H6Na2Pt(1 1 0) surface [Fm-3m, no. 225], 5.1 Å slab; r2SCAN; ionisation energy: 6.41 eV
Si [R-3m, no. 166], point defect Cu_i^{0}, biaxially strained by +1% in the (111) plane, cell of 32 atoms; PBEsol; greatest distance moved by any host atom: 0.076 angstrom
As3B2Ga [P3m1, no. 156]; r2SCAN; density of states N(E) averaged over approximately E_F ± 0.4 eV: 0.064 states/eV per atom
GeSb2Se4 [R3m], neutral Se-on-Ge antisite, 28-atom cell, from the pure elements; vdW-DF (remark: doubtful: it includes the strain energy of another functional's geometry); energy of formation: 1.57 eV
CoFeNi [I4mm, no. 107]; PBE; volume: 11.2 A^3/atom
BaSr2Ti3O9 [P-3m1], neutral O vacancy (site 2 of 2), 30-atom cell; HSE06; calculated HOMO-LUMO gap: 0.000 eV; total magnetization of the cell: 1.999 Bohr magnetons; max. atomic spin moment m_s: 0.249 Bohr magnetons
ordered GaSe0.5S0.5 [Cm, no. 8], nanosheet, number of layers: 4; PBE+D3; calculated VBM–CBM gap: 1.28 eV
Mg2CdZnO4 [Pmm2], B dopant on a Zn site, 1 in 4; r2SCANh (remark: doubtful: the moment doesn't fit the electron count, so bands are partly filled on this k-mesh); calculated largest energy gap near the Fermi level: 1.920 eV; calculated HOMO-LUMO gap: 0.000 eV; total magnetization of the cell: 0.750 Bohr magnetons; max. atomic spin moment m_s: 0.044 Bohr magnetons
MoSe2, sheet; r2SCAN+rVV10; calculated VBM–CBM gap: 1.57 eV
Ta3Nb [Cmmm], (010) surface, 4.7 Å film; PBEsol; density of states N(E) averaged over approximately E_F ± 0.2 eV: 1.354 states/eV per atom
ordered Zr0.25Ti0.75N(1 1 0) surface [P4/mmm, no. 123], 6.5 Å slab; PBEsol; specific surface energy: 1.39 J/m2
BaO3Ti [Cmm2, no. 35], point defect V_Ti^{0}, biaxially strained by +2.4% in the (110) plane, cell of 30 atoms; PBE; mean outward displacement of first-shell atoms from the defect site: 0.316 angstrom; greatest distance moved by any host atom: 0.470 angstrom
CoPtSi4 [P4/mmm, no. 123]; PBE; density of states N(E) averaged over approximately E_F ± 0.4 eV: 0.238 states/eV per atom
beta-N4Sn3(0001) surface [P63/m, no. 176], 5.2 Å slab; PBEsol; ionisation energy: 5.67 eV; vs measured: N4Sn3 (Fd-3m): ionisation energy = 5.9 eV (film)
ordered WGe0.5Si0.5(11-20) surface [P-6m2, no. 187], 9.4 Å slab; PBE (remark: doubtful: it includes the strain energy of another functional's geometry); specific surface energy: 2.20 J/m2
Hf2La4O12Zr [R-3, no. 148]; MACE-MPA-0 (machine-learned potential); volume: 13.9 A^3/atom